Simulation summary

With r²SCAN+D3(BJ), we obtain for an ultrathin sheet of BiSbTe$_{3}$ in P2/m (2 layers) an ionization energy of 5.04 eV.
Calculations on SiO$_{2}$(0 1 0) surface in Cc (13.1 Å film) with HSE06@PBE yield an ionization energy of 7.86 eV. When SiO2 (amorphous) is measured, the ionisation energy is 9.4 eV.
With DFT-PBE, we obtain for NaCl-type SnTe(1 1 0) surface (9.0 Å film) an ionization energy of 4.52 eV.
Calculations on ScAlN$_{2}$(0 1 0) surface in Pmmn (4.4 Å film) with DFT-PBEsol yield an ionization energy of 3.92 eV.
With PBE+U, we obtain for columbite TiO$_{2}$(0 0 1) surface (7.3 Å film) an ionization energy of 6.39 eV. In experiments on TiO2 (P42/mnm), the ionisation energy is 7.57 eV (single crystal, (001) face, UPS work function plus XPS valence-band edge).
With PBE+D3(BJ), we obtain for an ultrathin sheet of ZnSn$_{3}$O$_{4}$ in I4mm (3 layers) (remark: doubtful) an ionization energy of 5.08 eV.
Calculations on an ultrathin sheet of Pd$_{3}$P$_{2}$S$_{8}$ in P$\bar{3}$m1 (3 layers) with optB86b-vdW yield an ionization energy of 6.33 eV.
With DFT-PBEsol, we obtain for monoclinic HfO$_{2}$(0 1 0) surface (5.2 Å film) an ionization energy of 3.89 eV.